First-principles data

Crystal & Symmetry & System & expt. & Theory & Remark & Result \\
\hline
Bi1 Lu2 O6 P1 & R3m, no. 160 & - & - & r²SCAN+rVV10 & - & formation energy per atom -2.66 eV/atom \\
hcp V & P63/mmc & - & V (Im-3m): band gap 0 eV (a metal, no gap) & LDA & - & calculated band gap E_g 0.00 eV \\
Si1 Ta2 & P-3m1, no. 164 & -3% biaxial strain parallel to (10-10) & - & HISS & - & average volume per atom 17.1 Å^3/atom \\
F6 Ti1 Y1 & Fm-3m, no. 225 & - & - & PBEsol & - & average volume per atom 17.5 Å^3/atom \\
Al1 Au2 Zn1 & P4/mmm, no. 123 & - & - & PET-OMat-S (machine-learned potential) & doubtful: it relaxed to a cell whose proportions differ from the given one's by over 8%; without LO-TO splitting & top zone-centre optical mode 233 cm-1 \\
Ag4 Sb2 Sr1 & R-3m, no. 166 & - & - & HSE06 & - & formation energy per atom -0.39 eV/atom \\
B2 N1 P1 & R3m, no. 160 & - & - & QSGW & - & calculated band gap E_g 1.31 eV \\
C4 Si1 Ta1 Zr2 & P3m1, no. 156 & - & - & r²SCAN & - & softest optical mode frequency at q = 0 (negative if unstable) 58.67 cm-1 \\